Computed values

At the GLLB-SC level, BaPbTiSnO6 in P4_2/mmc, tetragonal (ε_[001] = -2.4%, uniaxial) shows a theoretical band gap of 4.61 eV.
According to HSE06@PBE, Cs2AuAlCl6 in Pmn2_1, orthorhombic (external pressure of 4 GPa) has a theoretical band gap of 3.32 eV.
When unstrained ZnO (P63mc) is measured, the band gap is 3.37 eV (powder, 10 K, photoluminescence). According to HSE06@PBE, wurtzite ZnO in P63mc (-0.75% biaxial strain in the (0001) plane) has a theoretical band gap of 2.58 eV.
At the rev-vdW-DF2 level, Y2Ge2O5 in P-3m1, trigonal shows a theoretical band gap of 0.63 eV.
According to MS2, IrNi2Au in Pmmm, orthorhombic (external pressure of 1.5 GPa) has a theoretical band gap of 0.00 eV.
According to DFT-PBEsol, Fe3Co2Ni7 in Pmm2 (+3.6% biaxial strain in the (001) plane) has a theoretical band gap of 0.00 eV.
At the r²SCAN+rVV10 level, ZrTa2C3 in P2_1/m, monoclinic (ε_[001] = +1%, uniaxial) shows a theoretical band gap of 0.00 eV.
According to PBE0, ordered Mg0.25Cd0.5Zn0.25O in Pm, monoclinic ((001) biaxial strain, ε = +3.6%) has a theoretical band gap of 2.72 eV.
According to DFT (LDA), W4GaS8 in F-43m, cubic has a theoretical band gap of 0.00 eV.
In the lab, GaAs (phase not stated) shows a band gap of 1.42 eV (crystalline material). At the DFT (r2SCAN) level, gallium arsenide in P6_3/mmc, hexagonal shows a theoretical band gap of 0.00 eV.
At the HSEsol level, lithium chromium oxide in C2/m, monoclinic shows a theoretical band gap of 4.35 eV.
At the DFT (r2SCAN) level, TaW3S6Te2 in P3m1 (+1.5% uniaxial strain along [1-100]) shows a theoretical band gap of 0.00 eV.
According to PBEsol+SOC, a sheet of PtSe2 (-0.75% biaxial strain in its plane) has a theoretical band gap of 1.16 eV.
At the HSE06@PBE level, Y3Si6N11 in P4bm shows a theoretical band gap of 4.43 eV.
According to DFT-PBEsol, ordered Cd0.1Zn0.9 in Amm2, orthorhombic has a theoretical band gap of 0.00 eV.
According to HSEsol, CuFeRh2F12 in P-1 has a theoretical band gap of 0.00 eV.